Calculated properties

[PBEsol] BaCu2HfSe4 (I222): V/N = 26 Å3/atom
[PET-OMAD-S+D3(BJ) (machine-learned potential)] CdI2-type silicon disulfide (P-3m1, no. 164): V/N = 17 Å3/atom [expt.: SiS2 (I-42d): volume = 21.34 Å³/atom (diffraction)]